DFT results

SrSiN2 in P2_1/c by hybrid DFT (HSE06) => calculated E_g^dir 4.22 eV, calculated E_g (with SOC) 4.08 eV; vs experimental value: band gap = 4.2 eV (powder, diffuse reflectance)
Na2Sn(OH)6 in R-3 by hybrid DFT (HSE06) => calculated E_g^dir 5.62 eV
MgIn4ON4 in Imm2 by hybrid DFT (HSE06) => calculated E_g^dir 0.75 eV, calculated E_g (with SOC) 0.75 eV
cubic Mg3P2 by hybrid DFT (HSE06) => calculated E_g^dir 2.24 eV; vs experimental value: band gap = 1.6 eV (approximate value)
GaAl4P5 in Cmc21 by hybrid DFT (HSE06) => calculated E_g^dir 2.89 eV
Ge8SbTe in Cmc2_1 by r2SCAN+D4 => calculated E_g^dir 0.35 eV
Cu6Ge5O14(CO4) in P1 by r2SCANh => calculated E_g^dir 3.21 eV, density 3.63 g cm⁻³, energy above the convex hull of competing phases 84 meV atom⁻¹
K4Ce3O7(O2) in Cm by hybrid DFT (HSE06) => calculated E_g^dir 3.32 eV, calculated E_g (with SOC) 3.18 eV
SrAc2O4 in I-42d by hybrid DFT (HSE06) => calculated E_g^dir 5.41 eV
In2WO6 in P321 by r2SCANh => calculated E_g^dir 4.06 eV, density 7.73 g cm⁻³
CaLuTiO4F in Pnma by hybrid DFT (HSE06) => calculated E_g^dir 5.49 eV, density 5.31 g cm⁻³, energy above the convex hull of competing phases 27 meV atom⁻¹
LiTaIrIn in F-43m by hybrid DFT (HSE06) => calculated E_g^dir 1.97 eV, calculated E_g (with SOC) 1.51 eV